Cs₃RbPb₂Ge₂ (space group C2, no. 5) was studied in r2SCAN+rVV10, where its formation energy equals -0.3 eV per atom.
Within Meep, on r2SCAN, Ru₃OsGa₄Al₄ (space group P4mm, no. 99) is found to have a wire-grid extinction ratio at 365 nm of 65.8 dB and a wire-grid transmittance at 365 nm of 58 %.
VGe (space group Pnma, no. 62) was studied in r2SCAN, where its density equals 6.45 g/cm³, its cohesive energy equals 4.40 eV/atom and its states at Fermi level equals 0.229 per eV per atom.
MgAl₁₄O₁₈(NO₃)₂(OH)₆ (space group R3̄, no. 148) was studied in HSE06, where its calculated least direct gap equals 2.85 eV.
GeSi (space group P6₃mc, no. 186) (temperature: 300) was studied in Boltzmann equation in the hybrid HSE06, where its mean lattice thermal conductivity in HSE06 at 300 K equals 102.8 W/(m K), its lattice thermal conductivity in its worst direction at 300 K by the Boltzmann equation in HSE06 equals 91.60 W/(m K), its ratio of the best direction's lattice thermal conductivity to the worst's at 300 K by the Boltzmann equation in HSE06 equals 1.18, its mean width of the phonons, as a share of their frequency, at 300 K by the Boltzmann equation in HSE06 equals 0.15 % and its share of the lattice thermal conductivity that is tunnelling between modes at 300 K by the Boltzmann equation in HSE06 equals 0.11 %.
Within r2SCAN, Mg₁₁CdO₁₂ (space group P3̄m1, no. 164) (temperature: 300) is found to have a lattice thermal conductivity along c at 300 K by the Boltzmann equation in r2SCAN of 10.23 W/(m K).
Within Boltzmann equation in PET-MAD, on a structure that the potential relaxed and DFT didn't, Sc₂Ti₂O₇ (space group C2/m, no. 12) (temperature: 300, grain: 20) is found to have a mean lattice thermal conductivity at 300 K by the Boltzmann equation in a learned potential of 6.59 W/(m K), a lattice thermal conductivity in its best direction at 300 K by the Boltzmann equation in a learned potential of 7.28 W/(m K), a lattice thermal conductivity in its worst direction at 300 K by the Boltzmann equation in a learned potential of 6.21 W/(m K), a ratio of the best direction's lattice thermal conductivity to the worst's at 300 K by the Boltzmann equation in a learned potential of 1.17, a mean lattice thermal conductivity with one isotope of each element at 300 K by the Boltzmann equation in a learned potential of 6.60 W/(m K) and a mean width of the phonons, as a share of their frequency, at 300 K by the Boltzmann equation in a learned potential of 3.19 %.
The (11-1) surface of HfTiO4 (space group P2/c) was studied in r2SCAN, where its surface energy equals 1.1 J/m².
Within r2SCANh, LiNbWO₆ (space group R3, no. 146) is found to have a magnetic moment of 0.0 μB per atom.
BPH₄(100) (space group Pmma, no. 51) was studied in r2SCAN+rVV10, where its ionization energy equals 6.3 eV.
Within HSE06, LaMnSbO (space group P4/nmm) is found to have a calculated least direct gap of 1.44 eV.
Within r2SCAN, RuAsP (space group Pmn2₁, no. 31) is found to have a density of 7.30 g/cm³, an energy above competing phases of 6 meV/atom and a cohesive energy of 4.75 eV/atom. Experimentally, RuAsP (loellingite, Pnnm) has a density of 7.41 g/cm³ (298 K).
Within PBEsol, RhPtAl₂(331) (space group Fm3̄m, no. 225) is found to have a work function of 4.8 eV.
NiGe₂O₆ (space group P4₂/mnm, no. 136) (temperature: 300) was studied in Boltzmann equation in r2SCAN, where its mean lattice thermal conductivity at 300 K by the Boltzmann equation in r2SCAN equals 35.69 W/(m K), its lattice thermal conductivity in its worst direction at 300 K by the Boltzmann equation in r2SCAN equals 31.60 W/(m K), its ratio of the best direction's lattice thermal conductivity to the worst's at 300 K by the Boltzmann equation in r2SCAN equals 1.39, its mean width of the phonons, as a share of their frequency, at 300 K by the Boltzmann equation in r2SCAN equals 0.73 % and its share of the lattice thermal conductivity that is tunnelling between modes at 300 K by the Boltzmann equation in r2SCAN equals 1.40 %.
Within HSE06, cinnabar mercury telluride (space group P3₁21, no. 152) is found to have a calculated least direct gap of 1.20 eV. As measured, HgTe (F-43m) has a band gap of 0.0 eV (300 K).
CaBiF₆ (space group R3̄, no. 148) was studied in HSE06, where its birefringence at 193 nm on HSE06's bands equals 0.076 and its refractive index at 193 nm on HSE06's bands equals 2.01.
Within r2SCAN, LaNdRhIrO₆ (space group Cm, no. 8) is found to have a formation energy of -2.3 eV per atom.
Within r2SCAN+rVV10 with the gap of HSE06, with independent particles, Bi₂GeTeO₈ (space group P1̄, no. 2) is found to have a highest principal long-wave refractive index of 2.24 and an energy of the single oscillator that stands for its dispersion of 8.4 eV.
Sr₁₂Sn₄OS₁₅ (space group I4̄3m, no. 217) was studied in r2SCAN, where its volume equals 27 Å³ per atom.
ScSbO₄ (space group Cmmm, no. 65) (temperature: 300) was studied in Boltzmann equation in PET-MAD, on a structure that the potential relaxed and DFT didn't, where its share of the lattice thermal conductivity that is tunnelling between modes at 300 K by the Boltzmann equation in a learned potential equals 0.66 %, its share of the heat-carrying phonons' scattering that is by four-phonon collisions at 300 K by the Boltzmann equation in a learned potential equals 4.2 %, its free path beyond which half of the heat is carried at 300 K by the Boltzmann equation in a learned potential equals 61.6 nm, its lattice thermal conductivity along a at 300 K by the Boltzmann equation in a learned potential equals 19.50 W/(m K), its lattice thermal conductivity along b at 300 K by the Boltzmann equation in a learned potential equals 30.30 W/(m K) and its lattice thermal conductivity along c at 300 K by the Boltzmann equation in a learned potential equals 50.54 W/(m K).
NiSc₄N₃ (space group P4mm, no. 99) (spin-orbit: if heavy) was studied in r2SCAN, where its phonon-limited resistivity at 300 K along the best direction equals 13.09 μΩ cm, its ratio of the highest to the lowest resistivity by direction equals 39.89, its phonon-limited resistivity at 77 K by Ziman's formula in r2SCAN, with any correction for spin-orbit coupling equals 2.17 μΩ cm, its rise of the phonon-limited resistivity with temperature at 300 K in r2SCAN, with any correction for spin-orbit coupling equals 0.413 % per K, its Drude lifetime of the electrons at 300 K in r2SCAN, with any correction for spin-orbit coupling equals 27.0 fs and its plasma energy in r2SCAN, with any correction for spin-orbit coupling equals 3.06 eV.
MgSi₈C₈ (space group P6̄m2, no. 187) (temperature: 300) was studied in Boltzmann equation in PET-MAD, on a structure that the potential relaxed and DFT didn't, where its mean lattice thermal conductivity at 300 K by the Boltzmann equation in a learned potential equals 88.92 W/(m K), its lattice thermal conductivity in its best direction at 300 K by the Boltzmann equation in a learned potential equals 117.88 W/(m K), its lattice thermal conductivity in its worst direction at 300 K by the Boltzmann equation in a learned potential equals 30.99 W/(m K), its ratio of the best direction's lattice thermal conductivity to the worst's at 300 K by the Boltzmann equation in a learned potential equals 3.80, its mean lattice thermal conductivity with one isotope of each element at 300 K by the Boltzmann equation in a learned potential equals 101.85 W/(m K) and its mean width of the phonons, as a share of their frequency, at 300 K by the Boltzmann equation in a learned potential equals 0.28 %.
Within r2SCAN's bands fitted to HSE06's (with spin-orbit coupling), HfSe (space group P-6m2) is found to have a band gap of the bands used, in HSE06 with spin-orbit coupling, negative for an overlap of -0.18 eV.
Si2TeS (space group P1) (temperature: 300) was studied in r2SCAN+rVV10, where its lattice thermal conductivity in its best direction at 300 K by the Boltzmann equation in r2SCAN equals 5.23 W/(m K), its mean lattice thermal conductivity with one isotope of each element at 300 K by the Boltzmann equation in r2SCAN equals 3.35 W/(m K), its share of the heat-carrying phonons' scattering that is by four-phonon collisions at 300 K by the Boltzmann equation in r2SCAN equals 14.1 %, its free path beyond which half of the heat is carried at 300 K by the Boltzmann equation in r2SCAN equals 18.6 nm, its lattice thermal conductivity along a at 300 K by the Boltzmann equation in r2SCAN equals 5.23 W/(m K) and its lattice thermal conductivity along b at 300 K by the Boltzmann equation in r2SCAN equals 3.81 W/(m K).
β-cristobalite-type germania (space group I4̄2d, no. 122) was studied in HSE06, where its calculated least direct gap equals 6.00 eV, its calculated band gap with spin-orbit coupling equals 5.81 eV, its density equals 3.50 g/cm³ and its energy above competing phases equals 10 meV/atom. In the lab, GeO2 (phase not stated) shows a density of 4.228 g/cm³ (given as specific gravity). In the lab, GeO2 (rutile, P42/mnm) shows a band gap of 4.6 eV (single crystal, spectroscopic ellipsometry) and a band gap of 4.68 eV (10 K, optical absorption).
Within r2SCAN, MgFeGe (space group P4/nmm, no. 129) is found to have a shear modulus of 46 GPa and a Young's modulus of 118 GPa.
Within r2SCAN, ε-Cu₁₅Si₄(211) is found to have a surface energy of 1.6 J/m².
SmMnGa (space group Pnma) was studied in r2SCAN, where its volume equals 21 Å³ per atom.
SrCu₄Sn₂ (space group I4/mcm, no. 140) was studied in r2SCAN, where its shear modulus equals 36 GPa and its Young's modulus equals 95 GPa.
Within B3LYP, BeB₂O₄ (space group R3̄, no. 148) is found to have a calculated band gap of 9.9 eV.
Nb₃Mo (space group Fm3̄m, no. 225) (spin-orbit: if heavy) was studied in r2SCAN, where its logarithmic mean energy of the phonons that couple in r2SCAN, with any correction for spin-orbit coupling equals 14.2 meV, its London penetration depth without defects in r2SCAN, with any correction for spin-orbit coupling equals 31 nm, its coherence length without defects in r2SCAN, with any correction for spin-orbit coupling equals 73 nm, its spread of the superconducting gap over the Fermi surface in r2SCAN, with any correction for spin-orbit coupling equals 31 % and its product of λ and the phonons' mean square energy in r2SCAN, with any correction for spin-orbit coupling equals 283 meV².
Within r2SCAN+U, YCuO₃ (space group Pnma, no. 62) is found to have a density of 6.17 g/cm³ and an energy above competing phases of 61 meV/atom.